First-principles data

We ran PET-OMAD-S (machine-learned potential) on In2GaAlAs4 (Cm) and found that its ΔEf is -0.3 eV/atom.

When a sheet of PtSnNbSe5S is calculated with SCAN (remark: doubtful), the electron work function is 4.6 eV.

We ran r2SCAN meta-GGA on zinc blende InSb(110) surface (13.8 Å thick film) and found that its ionization potential (IP) is 4.7 eV. Experimentally, the (110) surface of InSb (F-43m) has an ionisation energy of 4.84 eV (single crystal, (110) face, 1x1 surface).

When a sheet of SnGeSe2 (P21/m) (4 layers) is calculated with vdW-DF-cx, the ionization potential (IP) is 4.8 eV.

When a (111) film of ZnLi (approximately 14 Å thick, with Mg on the outermost Li sites) is calculated with r2SCAN meta-GGA (remark: doubtful), the N(E) within ~0.2 eV of EF is 0.327 states/eV per atom.

We ran DFT (PBEsol) on Na3AgGe2S6 (P1) and found that its electron effective mass is 0.32 m0.

We ran PBE+D3 on a (111) film of CdMg3 (approximately 8 Å thick, with Hg on the outermost Cd sites) (remark: doubtful) and found that its N(E) within ~0.2 eV of EF is 0.565 states/eV per atom.

When MoWSe4 (C2/m) is calculated with rev-vdW-DF2, the calculated width of the largest electronic gap close to EF is 0.867 eV and the calculated HOMO-LUMO gap is 0.867 eV. In experiments on Mo0.5W0.5Se2 (monolayer, P63/mmc), the optical gap is 1.57 eV (monolayer, 300 K, photoluminescence).